Q: What does DFT (PBEsol) give for the (11-20) surface of ScAlO3 (R3c) (7.7 Å film) (remark: doubtful: it includes the strain energy of another functional's geometry)?
A: The surface energy per unit area is 1.79 J m-2.

Q: What does DFT (PBE) give for GeSi$_{5}$N$_{8}$ (No. 6)?
A: The cell length a is 7.721 Å, the length of lattice vector b is 2.956 Å, the length of lattice vector c is 7.745 Å, the ρ is 3.518 g/cm^3, the average nearest-neighbor distance is 1.750 Å and the β (conventional cell) is 119.8 °.

Task: estimate the PW91 result for a (010)-oriented surface of Si$_{3}$GeSn$_{2}$ (No. 44) (8.3 Å film with H-terminated surfaces).
Answer: electron affinity (EA) 3.59 eV

Q: What does PET-OMat-S (machine-learned potential) give for cubic CoSe$_{2}$ (No. 205)?
A: The ΔE$_{f}$ is -0.28 eV/atom.
When it is measured, the formation enthalpy is -105.5 kJ/mol (298.15 K, selected mean of calorimetric and electrochemical cell values).

Task: estimate the HSEsol result for a (100)-oriented surface of CuBiSeO (No. 129) (thickness t = 7.9 Å).
Answer: computed band-gap energy 1.19 eV
Experimentally, bulk CuBiSeO (ZrSiCuAs type, P4/nmm) has a band gap of 0.8 eV (approximate).

Q: What does DFT (PBEsol) give for a Zn-on-In substitution (Zn$_{In}$) (site 3 of 3) in AlGa$_{2}$In$_{3}$N$_{6}$ (No. 156) (substitution level 1/9)?
A: The cell length a is 3.313 Å, the length of lattice vector c is 16.43 Å, the average of the 4 shortest interatomic distances from the doping site is 1.990 Å and the lattice volume change on a per-atom basis is -1.676 %.

Q: What does PBE+D3(BJ) give for MoW$_{2}$S$_{3}$Se$_{3}$ (No. 8)?
A: The V/N is 18.6 A^3/atom.

Task: estimate the DFT (PBEsol) result for a neutral C vacancy (V$_{C}$) in Ti$_{2}$CN (No. 123) (32-atom host supercell).
Answer: DOS within ~0.4 eV of E$_{F}$ 0.317 states/eV per atom

Q: What does DFT (PBE) give for ZrTe (No. 187)?
A: The single-crystal elastic constant C33 is 186.4 GPa and the single-crystal elastic constant C44 is 101.2 GPa.

Task: estimate the r2SCAN meta-GGA result for NaLiCl2 (P4/mmm).
Answer: m$_{e}$* 0.44 m_0

Q: What does DFT (PBEsol) give for a (11$\bar{2}$0)-oriented surface of NiAs-type FeTe (thickness t = 8.0 Å)?
A: The work function is 4.60 eV.
In the lab, FeTe (P4/nmm) shows a work function of 4.43 eV (film, 10 layers, (001) face, UPS).

Task: estimate the PET-OMat-S (machine-learned potential) result for InScYN$_{3}$ (No. 44) (remark: without LO-TO splitting).
Answer: highest-frequency Γ mode without LO–TO splitting 520 cm⁻¹